First-principles data

Crystal  Symmetry  System  Method  Remark  Result  lab value
Hf2TaNbC4  #10  -  GGA-PBEsol  -  θ_D^el 611.3 K  -
SnGe2SiO8  P-4  -  MACE-MPA-0 (machine-learned potential)  -  formation enthalpy -2.0 eV atom⁻¹  -
Cd2SnSiAs4  #121  -  r2SCAN+SOC  doubtful: it includes the strain energy of another functional's geometry  formation enthalpy -0.2 eV atom⁻¹  -
MoV2TaC4  #25  -  GGA-PBEsol  -  θ_D^el 754.4 K  -
ZrNbAlC  #164  -  r²SCAN  -  ρ(300 K) 39 micro-ohm cm  -
CuCd2AlS4  I-4  -  PET-OMAD-S (machine-learned potential)  -  formation enthalpy -0.7 eV atom⁻¹  -
SrCo2B2N  #139  at 5 GPa  r²SCAN  -  lowest q = 0 optical phonon frequency ν_opt (minus sign if imaginary) 166.2 cm⁻¹  -
Hf2RhAu3  #99  -  LDA  doubtful: it includes the strain energy of another functional's geometry  formation enthalpy -0.7 eV atom⁻¹  -
MgHfN2  R-3m  -  GGA-PBEsol  without LO-TO splitting  highest-frequency Γ mode without LO–TO splitting 647 cm⁻¹  -
SrLaIr2P2  P-3m1  -  HSE  -  formation enthalpy -1.1 eV atom⁻¹  -
Sn4SSeTe2  #166  -  LDA  without LO-TO splitting  highest-frequency Γ mode without LO–TO splitting 193 cm⁻¹  -
Nb2AuC  #194  -  PET-OMAD-S (machine-learned potential)  -  lowest q = 0 optical phonon frequency ν_opt (minus sign if imaginary) 56.09 cm⁻¹  -
Pb4P2IBr  P2/m  on the lattice of Ba4P2IBr  LC-ωPBE  -  theoretical direct gap E_g,dir 4.105 eV  -
ZrAgGa2  #123  at 1.5 GPa  vdW-DF3-opt1  -  density of states within about 0.2 eV of the Fermi energy 0.357 states/eV per atom; mean Fermi velocity ⟨v_F⟩ 6.268 10⁵ m/s  -
BeMg3Se4  #160  -  HSE  -  theoretical band gap 3.6 eV  -
CaCu2Al  #166  -  r²SCAN  -  formation enthalpy -0.3 eV atom⁻¹  -
ordered Zr3Se1.5S0.5  #38  -  rVV10  -  formation enthalpy -1.1 eV atom⁻¹  -
CsRbZn2P2  P-3m1  -  TASK  -  theoretical band gap 1.6 eV  -
Ni2ZnSb  #225  -  SCAN  -  volume per atom 13 Å³ per atom  -
Al6As5Sb  #156  -  r²SCAN  -  formation enthalpy -0.5 eV atom⁻¹  -
K  #229  +2% biaxial strain in (001), no Poisson relaxation  GGA-PBEsol  -  ρλ perpendicular to the c-axis 22.34 10⁻¹⁶ Ω m²; bulk resistivity × MFP, c direction 22.41 10⁻¹⁶ Ω m²; E_strained − E_unstrained 1.396 meV/atom; average in-plane stress (tensile positive) 0.145 GPa  -
ordered Mg0.2Zn0.8O  #119  -  vdW-DF2  -  theoretical direct gap E_g,dir 1.037 eV  Mg0.2Zn0.8O (alloy, Fm-3m): smallest direct gap 4.73 eV (film, abstract says band gap)
LaCuZn2  #160  -  MACE-MPA-0 (machine-learned potential)  -  stiffness matrix element C44 19.74 GPa; Voigt-Reuss-Hill Poisson ratio ν_VRH 0.334; polycrystalline longitudinal sound velocity 3.629 km/s; v_t (polycrystal) 1.811 km/s; θ_D^el 220.5 K  -
Ba2NF  R-3m  at 4 GPa  LDA  -  volume per atom 20 Å³ per atom  -
AlNbMo4  #164  -  HSEsol  -  stiffness matrix element C33 396.7 GPa; stiffness matrix element C44 75.62 GPa; Voigt-Reuss-Hill Poisson ratio ν_VRH 0.343; polycrystalline longitudinal sound velocity 6.220 km/s; v_t (polycrystal) 3.045 km/s; θ_D^el 409.2 K  -
CaNiF6  #148  uniaxially strained by +3% along [1-100]  r²SCAN  -  lowest q = 0 optical phonon frequency ν_opt (minus sign if imaginary) 113.6 cm⁻¹; ε_∞ (isotropic average) 2.679; mean long-wavelength refractive index 1.637  -
SnC  #136  -  AM05  -  volume per atom 17 Å³ per atom  -
CdMg4S4Se  #119  -  WC  doubtful: it includes the strain energy of another functional's geometry  formation enthalpy -1.2 eV atom⁻¹  -
ScYAuAg  #216  -  GGA-PBEsol  -  volume per atom 21 Å³ per atom  -
Hg3CdSe2Te2  R3m  -  r²SCAN  -  volume per atom 32 Å³ per atom  -
Cu2In4SbPTe4  #21  -  r²SCAN  without LO-TO splitting  highest-frequency Γ mode without LO–TO splitting 295 cm⁻¹  -
In4AlSbP4  #44  -  PET-OMAD-S (machine-learned potential)  -  formation enthalpy -0.2 eV atom⁻¹  -